Computed values

formula & symmetry & system & functional & V/N [Å^3/atom] & experiment \\
\hline
MoS₂ & P4₂/mnm & - & WC & 18.0 & MoS2 (R3m): volume = 17.73 Å³/atom (diffraction) \\
LaPd₅P & P4/mmm & - & PET-OMat-S (machine-learned potential) & 17.5 & - \\
ZrNi6Si4 & P-6m2 & - & vdW-DF3-opt2 & 12.2 & - \\
TiPd₂ & I4/mmm & +1% axial strain in the [100] direction & PET-OMAD-S (machine-learned potential) & 14.9 & - \\
SrPtP₂ & P2/m & - & PBEsol & 21.1 & - \\
HfTiSe4 & P2/m & - & LDA & 21.4 & - \\
BeTa & Cmcm & - & PBEsol & 12.8 & - \\
ordered Mg₀.₆Zn₀.₄Te & I4̄m2 & - & PET-OMAD-S (machine-learned potential) & 31.1 & - \\
Ti2NbNi & Cmmm & - & PET-OMat-S (machine-learned potential) & 15.6 & - \\
La₂YSn & P4/mmm & - & HSE12+SOC & 31.0 & - \\
ordered Cs₀.₅Na₂.₅Bi & P3m1 & - & PBEsol & 36.4 & - \\
Co2NiRu5 & I4/mmm & - & PBEsol & 12.2 & - \\
TaCrSiC₃ & P3m1 & - & r2SCAN & 12.0 & - \\
SrSnHgO2Cl2 & Cm & - & r2SCAN & 21.6 & - \\
Mg₃Zn₅S₅Se₃ & P3m1 & - & PET-OMat-S+D3(BJ) (machine-learned potential) & 21.7 & - \\
Hf₂FeCoAl₈ & I4/mmm & - & r2SCAN & 15.1 & - \\
RhGaS & Pmn2₁ & -1% axial strain in the [010] direction & HISS & 15.9 & - \\
CaMg2CdO4 & Cmmm & +3% biaxial strain in the (001) plane & PET-OMat-S (machine-learned potential) & 12.6 & - \\
LiBaAs & P4/nmm & - & PBEsol & 25.4 & - \\
Zn₃SnO & Pm3̄m & - & PET-OMAD-S (machine-learned potential) & 15.3 & - \\
Hg3SeTe2 & I-4m2 & -2.25% uniaxial strain along [100] & HISS+SOC & 32.0 & - \\
InGa₅Sb₆ & R3 & under biaxial strain of -2% in the (0001) plane & LDA & 27.8 & - \\
CaIrSn & P4/nmm & at 1.5 GPa & PBEsol & 22.1 & - \\
Cs₂CaTeS & Ima2 & - & OFR2 & 42.3 & - \\
BaSrAsI & R3m & under biaxial strain of -0.8% in the (112̄0) plane & MACE-MPA-0 (machine-learned potential) & 39.0 & - \\
Na₃AgO₂ & Ibam & - & MACE-MPA-0 (machine-learned potential) & 15.3 & volume = 14.68 Å³/atom (diffraction) \\
O & C2/m & - & rVV10 & 11.8 & - \\
body-centered cubic SF₆ & - & at 8 GPa & r²SCAN+D3(BJ) & 10.8 & SF6 (C2/m) at ambient pressure: volume = 12.64 Å³/atom (diffraction) \\
SrLaO4 & Cm & - & r2SCAN & 16.1 & - \\
La₃Y₃Bi₃TeSe₂ & Cm & - & HSE06 & 30.6 & - \\
MnNiCu & I4mm & - & r2SCAN & 12.0 & - \\
LaRuCuB₂ & I4̄m2 & - & PBEsol & 14.2 & - \\